Task: estimate the DFT (r2SCAN) result for LaMn2Si (space group R3m).
Answer: shortest Mn–Mn distance 2.46 angstrom, minimum manganese–silicon bond distance d_min 2.53 angstrom and minimum lanthanum–silicon bond distance d_min 3.19 angstrom

Q: What does DFT (r2SCAN) give for CsKSiF6 (space group P312)?
A: The atomic volume is 20.1 A^3/atom.

Task: estimate the r2SCAN+rVV10 result for skutterudite Sn3Ir2Te3.
Answer: elastic modulus c15 0.4 GPa

Q: What does DFT (r2SCAN) give for LaTi2Al20 (space group Fd-3m)?
A: The L* (CIELAB colour) is 87, the color coordinate a* is 0.00, the b* value is 4 and the C* value in CIELAB color space is 4.

Task: estimate the DFT (r2SCAN) result for Ca2Rh3Cu (space group R-3m).
Answer: d ln μ/d ln V of the magnetic moment μ 3.34 and modulus of hydrostatic compression 116 GPa

Task: estimate the DFT (r2SCAN) result for URu2Zn (space group P4/mmm).
Answer: minimum ruthenium–zinc bond distance d_min 2.75 angstrom and minimum uranium–ruthenium bond distance d_min 2.75 angstrom

Task: estimate the DFT (r2SCAN) result for ZnAl (space group R-3m).
Answer: real part of the relative permittivity at 633 nm -43 and imaginary part of the dielectric constant at a wavelength of 633 nm 35

Q: What does DFT (r2SCAN) give for SrCo3Si2 (space group P6/mmm)?
A: The mean Sr Bader volume is 16.2 Å3, the mean Co Bader volume is 14.3 Å3 and the mean Si Bader volume is 13.2 Å3.

Task: estimate the DFT (r2SCAN) result for Ba3Ag4Al7 (space group C2/m).
Answer: mean Ba Bader volume 28.1 Å3, mean Ag Bader volume 30.7 Å3 and mean Al Bader volume 19.8 Å3

Task: estimate the DFT (r2SCAN) result for RhCuAg (space group P4/nmm).
Answer: free-carrier plasma frequency 5.24 eV, rms electron group velocity at E_F 4.97 ×10⁵ m/s, product of resistivity and mean free path 10.6 ×10⁻¹⁶ Ω m², ω_p,min 4.20 eV, Drude plasma energy (maximum over directions) 5.70 eV and best-axis ρλ 9.20 ×10⁻¹⁶ Ω m²

Task: estimate the r2SCAN+rVV10 result for KMnP (space group P4/nmm).
Answer: ΔE_f -0.70 eV/atom

Q: What does r2SCAN shifted to the HSE06 gap give for Ca3Al2As4 (space group Pnnm)?
A: The n_a(589 nm) is 3.14, the index of refraction along b at a wavelength of 589 nm is 3.37 and the refractive index along the c axis at 589 nm is 3.32.

Task: estimate the r2SCAN+U result for Zn3Mn2O7 (space group Cmc2_1).
Answer: average Bader charge of Zn 1.37 e, average Bader charge of Mn 2.02 e and average Bader charge of O -1.16 e

Task: estimate the r2SCAN+rVV10 result for Hg2Cd2ZnTe5 (space group I-4m2).
Answer: electron effective mass 0.06 m_e

Q: What does r2SCAN+rVV10 give for Sr6PdSb2 (space group P-62m)?
A: The atomic volume is 35.5 A^3/atom.

Task: estimate the r2SCAN shifted to the HSE06 gap result for Ba20Ru11IrO48 (space group Pm).
Answer: computed absorption edge offset above E_g 0.21 eV, direct absorption edge (α = 10 μm⁻¹) 2.63 eV, α at 589 nm (direct transitions only) 1.5 per μm and theoretical maximum power conversion efficiency of a 0.5 μm thick solar cell from direct absorption 20.5 %

Task: estimate the r2SCAN+U result for Mn2Nb2O7 (space group C2/m).
Answer: elastic modulus c44 27.7 GPa, elastic modulus c55 34.2 GPa, elastic modulus c66 30.2 GPa, elastic modulus c15 6.0 GPa, elastic modulus c25 13.1 GPa and elastic modulus c35 1.7 GPa

Task: estimate the DFT (r2SCAN) result for Sr2PdZnN (space group P2_1/m).
Answer: computed band gap E_g 0.00 eV

Task: estimate the DFT (r2SCAN) result for Fe3Zn4 (space group P6_3/m).
Answer: D(E_F) 0.41 per eV per atom

Task: estimate the DFT (r2SCAN) result for GaAl7O12 (space group R-3).
Answer: electron effective mass 0.43 m_e

Task: estimate the DFT (r2SCAN) result for HfZrPd (space group P4/mmm).
Answer: unscreened Drude plasma energy 4.38 eV, smallest principal value of unscreened ħω_p 3.82 eV, first (lowest) plasmon energy 12.60 eV, localised surface plasmon Q factor (−ε_1/ε_2) for 633 nm light 0.06, solar absorptance of an opaque sample 40 % and daylight transmission at 10 nm thickness 18 %

Task: estimate the r2SCAN+rVV10 result for C5H4ClNO2 (space group P2_1/c).
Answer: atomic volume 10.8 A^3/atom
Measurements on it find a volume of 11.13 Å³/atom (90 K, diffraction).

Q: What does DFT (r2SCAN) give for Ta8Ir (space group I4/mmm)?
A: The L* (CIELAB colour) is 81, the color coordinate a* is 0.00, the b* value is 5 and the C* value in CIELAB color space is 5.

Task: estimate the r2SCAN+rVV10 result for Sr4GaBi4 (space group P4_2/nmc).
Answer: main component V_zz of the EFG tensor at Sr -1.62 ×10²¹ V/m², EFG asymmetry parameter η at the Sr site 0.55, magnitude of the Sr quadrupole coupling constant 11.9 MHz, max. NQR freq. (Sr) 1.94 MHz, main component V_zz of the EFG tensor at Ga 0.54 ×10²¹ V/m² and EFG asymmetry parameter η at the Ga site 0.00